PtYSi2 in Cmcm by r²SCAN → formation energy per atom -1.06 eV atom⁻¹
Cu2NaKTe2 in P-3m1 by PET-OMAD-S (machine-learned potential) → formation energy per atom -0.49 eV atom⁻¹
Pb2Ag4Se3S3 in Cm, 2:2 superlattice by GGA-PBEsol → formation energy per atom -0.08 eV atom⁻¹
BaSrMg4Cu2In2 in P4mm, 2 + 2 superlattice by GGA-PBEsol → formation energy per atom -0.16 eV atom⁻¹
MoWIr2Co4 in Cm, 2 + 2 superlattice by r²SCAN → formation energy per atom -0.08 eV atom⁻¹
HgAgNi8Hf2 in P-4m2, 1:1 superlattice by DFT-LDA (remark: doubtful: it includes the strain energy of another functional's geometry) → formation energy per atom -0.40 eV atom⁻¹
A15 SnNb3 by r²SCAN → formation energy per atom -0.23 eV atom⁻¹; vs measured: NbSn0.3333 (alloy, Pm-3n): formation enthalpy -21.59 kJ/mol, or -0.1678 eV/atom (298 K, Knudsen effusion mass spectrometry at high temperature)
Hf2ScAs in Cmcm by MS0 (remark: doubtful: it includes the strain energy of another functional's geometry) → formation energy per atom -0.66 eV atom⁻¹
W2TaHfSi2 in Fmm2 by PET-OMat-S (machine-learned potential) → formation energy per atom -0.36 eV atom⁻¹
RuNiSrSi2 in I-4m2 by r²SCAN → formation energy per atom -0.65 eV atom⁻¹
SnIr2Ge in P-6m2, 3:3 superlattice by PET-OMat-S (machine-learned potential) → formation energy per atom -0.21 eV atom⁻¹
CaGeN in P4/nmm by HSE → formation energy per atom -0.62 eV atom⁻¹
B2 RhHf by RPA@r2SCAN (remark: doubtful: it includes the strain energy of another functional's geometry) → formation energy per atom -0.83 eV atom⁻¹; vs measured: formation enthalpy -191.6 kJ/mol (experimental value quoted from Topor and Kleppa)
YScN2 in P4/nmm, 2 + 2 superlattice by PET-OMat-S (machine-learned potential) → formation energy per atom -1.82 eV atom⁻¹
Li2ReS3 in R-3c by PET-OMat-S (machine-learned potential) → formation energy per atom -0.71 eV atom⁻¹
Pt4W in I4/m by r2SCAN-L (remark: doubtful: it includes the strain energy of another functional's geometry) → formation energy per atom -0.23 eV atom⁻¹
GaAlSc2N4 in Pm, 1:1 superlattice by GGA-PBEsol → formation energy per atom -1.37 eV atom⁻¹
WVBC in Pmm2, 2:2 superlattice by SCAN (remark: doubtful: it includes the strain energy of another functional's geometry) → formation energy per atom -0.15 eV atom⁻¹
Pd2YSiP in I4mm by GGA-PBEsol → formation energy per atom -1.06 eV atom⁻¹
Ga2AgS3Br in Cm by HSE → formation energy per atom -0.73 eV atom⁻¹
TaSe2 in R-3m by HSE06+D3(BJ) → formation energy per atom -0.89 eV atom⁻¹
CrHfZrSe in Amm2, 1:1 superlattice by GGA-PBEsol → formation energy per atom -0.38 eV atom⁻¹
Cu3PtCo2 in Amm2 by DFT-LDA (remark: doubtful: it includes the strain energy of another functional's geometry) → formation energy per atom 0.10 eV atom⁻¹
Cr8NbTaHf2 in P-4m2, 1:1 superlattice by GGA-PBEsol → formation energy per atom -0.11 eV atom⁻¹